When TiAl (P-6m2) is calculated with r2SCAN, the cell volume per atom is 16.5 Å³/atom.

We ran rigid-ion Morse (force field) on hexagonal Sc2ZnSiO6 (P-6m2) and found that its cell volume per atom is 11.2 Å³/atom.

We ran GFN1-xTB (tight binding) on monoclinic ordered Ga0.875Al0.125P0.75Sb0.25 (Pm) ((001) plane strained biaxially by -2%) and found that its cell volume per atom is 23.1 Å³/atom.

We ran SevenNet-l3i5 (machine-learned potential) on cubic MgCr2Se4 (Fd-3m) and found that its cell volume per atom is 22.2 Å³/atom.

We ran PET-MAD-S 1.6+D3(BJ) (machine-learned potential) on InGa2Al3As6 (Pm) and found that its cell volume per atom is 23.4 Å³/atom.

When hexagonal HfN (P6_3/mmc) is calculated with rev-vdW-DF2, the cell volume per atom is 11.9 Å³/atom. Measurements on HfN (Fm-3m) find a volume of 11.53 Å³/atom (diffraction).

We ran GFN1-xTB (tight binding) on hexagonal Ga3NO3 (P6_3/m) ((0001) plane strained biaxially by +1%) and found that its cell volume per atom is 14.2 Å³/atom.

When orthorhombic MgF2 (Imma) (initial structure: Imma) is calculated with PET-MAD-S 1.6 (machine-learned potential), the cell volume per atom is 18.0 Å³/atom. When MgF2 (P42/mnm) is measured, the volume is 10.88 Å³/atom (diffraction).

We ran SCAN on rhombohedral Li2MgMnPd4 (R-3m) and found that its cell volume per atom is 14.0 Å³/atom.

When HfFe (P-6m2) is calculated with PBE, the cell volume per atom is 16.7 Å³/atom.

We ran Stillinger-Weber (force field) on tetragonal HgZn2SeTe2 (I-4m2) and found that its cell volume per atom is 28.0 Å³/atom.

We ran PBEsol on tetragonal Ni3Fe (I4/mmm) and found that its cell volume per atom is 10.6 Å³/atom. In the lab, Ni3Fe (Pm-3m) shows a volume of 11.14 Å³/atom (diffraction).

When alpha-Hf (pressure: 3 GPa) is calculated with CHGNet 0.3.0 (machine-learned potential), the cell volume per atom is 21.7 Å³/atom. As measured, Hf (P63/mmc) at ambient pressure has a volume of 22.35 Å³/atom (diffraction).

When cubic TaW (Pm-3m) is calculated with PBE, the cell volume per atom is 17.0 Å³/atom.

When cubic PbHf3O4H6 (Fm-3m) (pressure: 12 GPa) is calculated with PBEsol, the cell volume per atom is 9.7 Å³/atom.

When orthorhombic Rh3CoO6 (Amm2) is calculated with PBE+U, the cell volume per atom is 11.2 Å³/atom.

We ran PET-MAD-S 1.6 (machine-learned potential) on tetragonal GeScBiTe4 (I-4m2) (+2% uniaxial deformation along [001]) and found that its cell volume per atom is 32.6 Å³/atom.

When AgAuF4 (I4/mcm) (-2% biaxial strain in the (001) plane) is calculated with r2SCAN, the cell volume per atom is 14.4 Å³/atom. Measurements on unstrained AgAuF4 (I4/mcm) find a volume of 15.12 Å³/atom (diffraction).

We ran rigid-ion Morse (force field) on Mg3Zn2O5 (R-3m) (-2% uniaxial strain along [1-100]) and found that its cell volume per atom is 9.2 Å³/atom.

We ran EAM (force field) on PtCu3Al4 (P4/mmm) (+3% biaxial strain in the (001) plane) and found that its cell volume per atom is 15.2 Å³/atom.

When tetragonal ordered Sn0.1Si0.4Ge0.5 (I-4m2) is calculated with PBEsol, the cell volume per atom is 23.1 Å³/atom.

We ran GFN1-xTB (tight binding) on cubic Ga4SbN3 (P-43m) and found that its cell volume per atom is 16.3 Å³/atom.

We ran r2SCAN on trigonal In2AlN3 (P-3m1) (pressure: 2 GPa) and found that its cell volume per atom is 11.1 Å³/atom.

When orthorhombic GeF2 (Pnma) ((010) plane strained biaxially by -1.5%) is calculated with LDA, the cell volume per atom is 13.8 Å³/atom. When unstrained GeF2 (P212121) is measured, the volume is 16.73 Å³/atom (diffraction).

When monoclinic MoCrC2S2 (P2/m) is calculated with PBE, the cell volume per atom is 13.5 Å³/atom.

When orthorhombic TlGaSeTe (Fmmm) (+0.8% uniaxial deformation along [100]) is calculated with PBEsol, the cell volume per atom is 27.6 Å³/atom.

When monoclinic ordered MoS0.75SeTe0.25 (Pm) is calculated with GFN1-xTB (tight binding) (remark: doubtful: it relaxed to a cell whose proportions differ from the given one's by over 8%), the cell volume per atom is 19.1 Å³/atom.

When ZrTiO4 (P21/c) is calculated with rigid-ion Morse (force field), the cell volume per atom is 11.6 Å³/atom.

When L12 MnNi3 is calculated with r2SCAN+rVV10, the cell volume per atom is 11.1 Å³/atom. When it is measured, the volume is 11.60 Å³/atom (diffraction).

We ran PBE on tetragonal Cu3Ag3Sn2 (P4mm) (pressure: 10 GPa) and found that its cell volume per atom is 15.9 Å³/atom.

When trigonal Mg3P2 (P-3m1) is calculated with PET-OMat-S+D3(BJ) (machine-learned potential), the cell volume per atom is 18.7 Å³/atom. Measurements on Mg3P2 (Pn-3m) find a volume of 20.75 Å³/atom (diffraction).

When tetragonal CsCuTiN2 (P-4m2) is calculated with PET-MAD-S 1.6 (machine-learned potential), the cell volume per atom is 17.8 Å³/atom.